According to r2SCAN, orthorhombic Ta8Pt [Fmmm, orthorhombic] has a density of states within about 0.4 eV of the Fermi level of 0.843 states/eV per atom.

According to HSE12, a 2D sheet of rhombohedral HfS2 [R-3m, rhombohedral] (2 layers) has a mean electron effective mass of 0.42 m_e.

At the TASK level, a neutral v_Rh center (5-fold site) in tetragonal LaRh2P2 [P4/nmm, tetragonal] (40-atom cell) shows a density of states within about 0.4 eV of the Fermi level of 0.506 states/eV per atom.

According to PBEsol+D3, rhombohedral Zn2In2O5 [R3m, rhombohedral] has a volume of 12.9 Å³/atom.

At the HSE06 level, a F_O center (next to 1 Ge and 2 Ti) in orthorhombic TiGeO4 [Pmmm, orthorhombic] (1 in 24) shows a lattice constant a of 2.896 Å, a lattice constant b of 6.374 Å, a lattice constant c of 6.443 Å, a mean distance from the doped site to its 3 nearest neighbours of 2.099 Å and a change in volume per atom of 0.953 %.

At the vdW-DF-cx level, hexagonal Cs3AgO [P63/mmc, hexagonal] shows a formation energy of -0.85 eV/atom.

In the lab, CrFeCoGa (F-43m) shows a = 5.79 Å (polycrystal, 295 K, X-ray diffraction). According to r2SCAN, quaternary Heusler CrFeCoGa [F-43m, cubic] (remark: doubtful) has a lattice constant a of 5.773 Å.

According to LDA, the (010) orthorhombic Y6Rh5Cu surface [Cmmm, orthorhombic] (21.5 Å film) has a work function of 3.13 eV.